crystal & symmetry & case & theory & remark & calculated band gap [eV] & measured \\
\hline
Ta$_7$BiO$_{19}$ & P$\bar{6}$c2 & - & HSE06 & - & 4.45 & - \\
Li3Pb2Lu3Te8 & P2/m & - & HSE06 & - & 1.43 & - \\
IrTcSi$_3$ & Pbcn & - & HSE06 & - & 1.44 & - \\
Ga$_2$GeAs$_2$ & Imm2 & - & evGW0 & - & 1.32 & - \\
GaAl2N3 & Pnnm & - & HSE06 & - & 4.65 & GaAl2N3 (alloy, P63mc): band gap 4.87 eV (film, optical transmittance and reflectance) \\
SrGeO3 & Pm-3m & - & HSE06 & - & 2.01 & band gap 2.7 eV (cubic perovskite) \\
Ag$_3$CuMg$_4$Sb$_4$ & I$\bar{4}$m2 & - & HSE06 & - & 0.17 & - \\
zincblende AlAs & - & - & evGW0 & - & 2.51 & band gap 2.23 eV (4 K) \\
HfGeCl6 & R-3 & - & HSE06 & - & 3.54 & - \\
TlNdS2 & R-3m & - & HSE06 & 4f levels left out & 2.17 & - \\
IrB & F-43m & - & HSEsol & - & 0.53 & - \\
luzonite-type AlGa$_3$As$_4$ & - & - & DD-r²SCANH with spin-orbit coupling & - & 1.64 & Ga0.75Al0.25As (alloy, F-43m): band gap 1.81 eV (film, 300 K, direct, reflectivity) \\
BeRuSi & I4mm & - & HSE06 & - & 0.47 & - \\
SnAl$_2$ZnAs$_4$ & I$\bar{4}$2m & - & r2SCAN & - & 1.25 & - \\
CaB2O4 & P6/mcc & - & an optimally tuned hybrid & - & 9.13 & - \\
Al$_{12}$La$_3$Sb$_{14}$ & P$\bar{3}$m1 & non-spin-polarized & r2SCAN & - & 0.00 & - \\
ScGdK$_2$S$_4$ & P2/m & - & HSE06 & - & 2.81 & - \\
rock-salt MgS & Fm-3m & - & DD-r²SCANH & - & 4.70 & - \\
Zn$_2$CdRb$_2$GeTe$_6$ & P2$_1$2$_1$2$_1$ & - & r2SCAN & - & 0.21 & - \\
Hf$_2$TeO$_6$ & P$\bar{3}$1m & - & HSE06 & - & 2.47 & - \\
TiV6O17 & C2/m & - & HSE06 & - & 3.60 & - \\
Nb$_3$IrGa$_2$O$_{12}$ & P2$_1$/c & - & HSE06 & - & 1.66 & - \\
CeV4O12 & I41/acd & - & HSE06 & - & 3.14 & - \\
K$_3$SbS$_3$ & P2$_1$3 & - & HSE06 & - & 3.55 & - \\
Co$_2$ULiB$_8$ & Pmc2$_1$ & - & r2SCAN & - & 0.00 & - \\
Ti$_2$PbSrO$_6$ & I4mm & - & HSE06 & - & 3.20 & Pb0.5Sr0.5TiO3 (alloy): optical gap 3.55 eV (film) \\
CoSrN & Cmcm & - & r2SCAN & - & 0.00 & - \\
AlSiCN & Pmn2$_1$ & - & HSE06 & - & 4.03 & - \\
TaON & C2/m & - & G0W0 with spin-orbit coupling & - & 3.49 & optical gap 2.15 eV (roughly, at an unstated temperature) \\
Zn2Pt2GeO8 & C2/m & - & HSE06 & - & 2.04 & - \\
Mo$_5$Mn$_3$Mg$_2$N$_{10}$ & R3m & - & r2SCAN & - & 0.71 & - \\
LiBiSiS4 & P4/nnc & - & r2SCAN & - & 1.29 & - \\